[HSE06+D3] carbon tetrafluoride phase II, under 1 GPa (remark: doubtful): harmonic average of the effective mass of holes over crystal directions = 7.663 m_e
[rVV10] C3H6N10O3 (space group P1), under 8 GPa: average volume per atom = 7.7 Å^3/atom [observed: C3H6N10O3 (P1) at ambient pressure: volume = 9.53 Å³/atom (296 K, diffraction)]
[SG4] Pt5ZnSi (space group P4/mmm): isotropic shear modulus μ (Hill approximation) = 86.05 GPa, Hill Young's modulus EH = 230.6 GPa, elastic stiffness constant C11 = 328.1 GPa, elastic stiffness constant C12 = 213.6 GPa, elastic stiffness constant C13 = 189.7 GPa, elastic stiffness constant C33 = 321.2 GPa
[EAM (force field)] Ta4Pd (space group I4/m) (remark: without LO-TO splitting): top zone-centre optical mode = 163 cm-1
[LDA] KLiHgAs (space group R3m): average volume per atom = 24.8 Å^3/atom
[PBEsol] Li2ZnBr2I2 (space group P1), +2% uniaxial strain along [010]: average volume per atom = 30.1 Å^3/atom
[PET-OMat-S (machine-learned potential)] BaNa4Y4 (space group I4/mmm) (remark: without LO-TO splitting): top zone-centre optical mode = 146 cm-1
[vdW-DF3-opt1] CaPtGe2 (space group R-3m): D(E) averaged from about 0.2 eV below to about 0.2 eV above EF = 0.323 states/eV per atom, Fermi velocity averaged over the Fermi surface = 7.168 10⁵ m/s
[vdW-DF3-opt1] Ta4TiC5 (space group R-3m): D(E) averaged from about 0.2 eV below to about 0.2 eV above EF = 0.289 states/eV per atom
[SevenNet-0 (machine-learned potential)] ordered Zr0.75Ti0.25Sb0.5As0.5 (space group P-6m2): average volume per atom = 21.8 Å^3/atom
[PBEsol] Pb2ZrTaO6 (space group Fm-3m): bulk elastic modulus = 185 GPa
[r2SCAN] TiNi6As (space group P4/mmm): D(E) averaged from about 0.2 eV below to about 0.2 eV above EF = 0.545 states/eV per atom